As measured, Te (P3121) has a volume of 33.94 Å³/atom (diffraction).
Task: estimate the DFT-r2SCAN result for t-tellurium.
Answer: average volume per atom 36 Å3/atom

Task: estimate the DFT (LDA) result for marcasite FeS2 (Pnnm) (+3% biaxial strain in the (001) plane, other dimensions held).
Answer: average electron effective mass 1.44 mₑ

Task: estimate the MACE-MPA-0 (machine-learned potential) result for ordered In₀.₈Al₀.₂N (R3̄m).
Answer: G_H 97.66 GPa, VRH-averaged elastic modulus E 249.6 GPa, C11 321.6 GPa, C12 139.3 GPa, C13 101.3 GPa and C33 358.6 GPa

Q: What does PBE+D3(BJ) give for V₃ReS₆Se₂ (P3m1)?
A: The formation energy per atom is -0.8 eV atom⁻¹.

Q: What does DFT-PBEsol give for Fe₂PdNi (P4/mmm) (+3% isotropic strain within the (001) plane)?
A: The electronic DOS in a window of about ±0.2 eV centered on the Fermi energy is 0.703 states/eV per atom, the average electron speed at the Fermi level is 4.310 10⁵ m/s, the spin polarisation of the electronic states near the Fermi level is -56.53 %, the largest local spin magnetic moment μ_spin is 2.790 μ_B and the mean in-plane normal stress in the tension-positive convention is 7.691 GPa.

Q: What does DFT (LDA) give for Mn₂NiCd (P4/mmm) (same cell size and shape as Mn₂NiAg)?
A: The electronic DOS in a window of about ±0.2 eV centered on the Fermi energy is 1.223 states/eV per atom, the average electron speed at the Fermi level is 2.397 10⁵ m/s, the spin polarisation of the electronic states near the Fermi level is -50.34 % and the largest local spin magnetic moment μ_spin is 3.073 μ_B.

Task: estimate the DFT-PBEsol result for ordered Si₀.₈₇₅Ge₀.₁₂₅ (P4̄3m).
Answer: average volume per atom 20 Å3/atom

Q: What does vdW-DF-C09 give for LaScB₂O₆ (R3̄) (+0.75% [112̄0] uniaxial strain) (remark: doubtful)?
A: The direction-averaged hole mass m_h (harmonic mean) is 1.792 mₑ.

Q: What does GFN1-xTB (tight binding) give for ordered MoSe₁.₇₅Te₀.₂₅ (Cm) (+1% [001] uniaxial strain)?
A: The average electron effective mass is 0.83 mₑ.

Task: estimate the HSE06@PBE result for PbZnSSe (R3m).
Answer: computed smallest valence-to-conduction band gap at the same k-point 2.111 eV

Q: What does DFT-PBEsol give for Cd₃SiGe₂N₆ (C2/m) (same cell size and shape as Zn₃SiGe₂N₆)?
A: The computed E_g is 1.6 eV.

Q: What does DFT-PBEsol give for Mn₆AlGe (P4/mmm) (remark: not the ground state)?
A: The total magnetic moment per atom is 1.3 μB/atom.